BiHg3Pb2Sr3 in P3m1, trigonal was studied in DFT (r2SCAN), where its volume equals 32 Å³ per atom.
Within DFT (r2SCAN), CaGaN in P4/nmm, tetragonal is found to have a volume of 16 Å³ per atom. Experiment gives CaGaN (P4/nmm) a volume of 16.05 Å³/atom (diffraction).
Cs2Mo3P3 in P-6m2, hexagonal was studied in r2SCAN+rVV10, where its volume equals 26 Å³ per atom.
CdHgNa7 in F222, orthorhombic was studied in DFT (r2SCAN), where its volume equals 32 Å³ per atom.